Computed values

Task: estimate the SevenNet-0+D3(BJ) (machine-learned potential) result for neutral Zr on the Hf site (site 2 of 2) in ZrHf3O8 (space group No. 111) (24-atom host supercell, chemical potentials taken from the elemental phases).
Answer: E_f 0.6 eV

Task: estimate the PET-OMat-S (machine-learned potential) result for the (11-20) surface of MgZn4SSe4 (space group R3m) (8.1 Å film).
Answer: surface formation energy 0.3 J/m^2

Q: What does DFT (LDA) give for AlGa3In2Sb6 (space group No. 6)?
A: The crystallographic density D_x is 5.535 g/cm^3, the mean distance to the closest neighbouring atom is 2.660 angstrom, the length of lattice vector a is 7.604 angstrom, the b lattice parameter is 4.394 angstrom, the cell length c is 10.74 angstrom and the β (conventional cell) is 90.07 degrees.

Task: estimate the PBEsol+D3 result for the (010) surface of PbCaF4 (space group No. 11) (5.6 Å thick film).
Answer: EA 1.5 eV

Task: estimate the DFT-PBEsol result for Ge substituting for Si in TaSiAs (space group P4/nmm) (under +1% of biaxial strain in the (001) plane, 1 in 8).
Answer: density of states N(E) averaged over approximately E_F ± 0.4 eV 0.250 states/eV per atom

Q: What does DFT-PBEsol give for LaTaO4 (space group P2/c)?
A: The mean atomic volume is 14 Å^3/atom.
Experimentally, LaTaO4 (Cmc21) has a volume of 13.63 Å³/atom (diffraction).

Task: estimate the DFT-PBE result for In4BrCl3 (space group No. 8).
Answer: directional harmonic mean hole mass ⟨1/m_h*⟩⁻¹ 0.452 m_0, max. Γ phonon freq. (computed cell) 122.1 1/cm and E_mix (ref. InBr and InCl, both Cmcm) 4.103 meV atom⁻¹

Task: estimate the rev-vdW-DF2 result for the (001) surface of AgBaO2 (space group No. 63) (6.6 Å thick film) (remark: doubtful: it includes the strain energy of another functional's geometry).
Answer: surface formation energy 0.8 J/m^2

Q: What does HSEsol give for Ga5InAs6 (space group No. 1)?
A: The calculated widest band gap in the vicinity of the Fermi level is 0.924 eV and the calculated electronic gap between occupied and empty levels is 0.924 eV.

Task: estimate the DFT-r2SCAN result for the (001) surface of B1 scandium nitride (6.8 Å thick film).
Answer: EA 3.1 eV

Task: estimate the DFT-PBEsol result for the (010) surface of AlGaIn3P5 (space group No. 44) (8.1 Å thick film).
Answer: calculated band gap 1.1 eV

Task: estimate the DFT-PBEsol result for Sn2HfGeO8 (space group No. 44) (remark: doubtful: it includes the strain energy of another functional's geometry).
Answer: ΔH_f -2.1 eV/atom